compound; space group; system; measured; functional; remark; mean atomic volume [Å³/atom]
PdNiGe; No. 129; +0.5% [001] uniaxial strain; -; GGA-PBEsol; -; 13.3
LaCoNiAs2; No. 119; -2% [001] uniaxial strain; -; HSE; doubtful; 17.6
In2AlN3; No. 156; -; -; PET-OMAD-S (machine-learned potential); -; 13.8
Pb4S3Se; No. 47; -; -; MS-PBEl; -; 27.6
Y3ZnAl2; No. 123; -; -; GGA-PBEsol; -; 22.4
CaZn2N2; No. 164; -; -; PET-MAD-S 1.6 (machine-learned potential); -; 12.3
MoSTe; No. 8; +1.5% [010] uniaxial strain; -; PET-OMat-S+D3(BJ) (machine-learned potential); -; 21.2
C6Br4O6Ru2; No. 12; under 0.5 GPa pressure; -; rVV10; -; 18.7
SrLaPt2Zn2; No. 164; -; -; r²SCAN; -; 23.1
ZrMg2Ga; No. 139; -; -; GGA-PBEsol; -; 20.0
Zr4Mo4Al3Ga; Amm2; +2.4% biaxial strain in the (001) plane; -; r2SCAN+SOC; -; 18.7
Ti4AgAl5; P4/mmm; -; -; PET-OMat-S (machine-learned potential); -; 16.3
CdHgS2; No. 5; biaxial ε_∥ = -1.2%, (010) plane; -; GGA-PBEsol; -; 21.6
InSb; -; +2.4% [110] uniaxial strain; unstrained InSb (F-43m): volume = 33.98 Å³/atom (diffraction); DFT-LDA; -; 34.0
Ag3AuSe2; No. 155; -2% [11-20] uniaxial strain; unstrained Ag3AuSe2 (I4132): volume = 20.62 Å³/atom (diffraction); GGA-PBEsol; -; 21.2
GePb3C3Sn; No. 160; -; -; r²SCAN; -; 21.4
Au2Cu3; No. 139; under 12 GPa pressure; -; GGA-PBEsol; -; 12.8
ScNb2Mg; No. 123; -; -; PET-OMat-S (machine-learned potential); -; 19.7
YGaF6; No. 225; -; -; DFT-LDA; -; 16.1
ScIn2GaN4; Pmm2; -; -; HSE; -; 11.5
Cs2GeP2; Ibam; -3.6% biaxial strain in the (100) plane; -; GGA-PBEsol; -; 31.8
Mg3Pb3Se5Te; No. 156; -; -; PET-OMAD-S (machine-learned potential); -; 32.4
IrRhPt4Al4; No. 12; -; -; HSE; -; 15.0
antiperovskite La3CSn; -; -; -; MS1; -; 28.1
ZrCuPdAl; No. 216; -; -; r2SCAN+D3(BJ)-ATM; -; 15.7
BaPtGa; No. 187; -; -; PET-MAD-S 1.6 (machine-learned potential); -; 26.6
Mg3Y2Sc; No. 123; -; -; r²SCAN; -; 26.3
TiAl3Co4; No. 229; -; -; GGA-PBEsol; -; 11.6
Sc3In3YN7; No. 160; -; -; PET-OMAD-S (machine-learned potential); -; 12.2
MgZn2Al3; Cmmm; -; -; r²SCAN; -; 16.4
Cu2SiSe3; Cc; -; -; DFT-LDA; -; 19.8
In2Al2As3Sb; No. 160; -; -; HSE; -; 27.1